Benchmark for DySb (Fm-3m)

Volume. Calculations give 29.59 Å³/atom with r2SCAN and 29.27 Å³/atom with r2SCAN+rVV10. Experiment gives 29.12 Å³/atom (diffraction).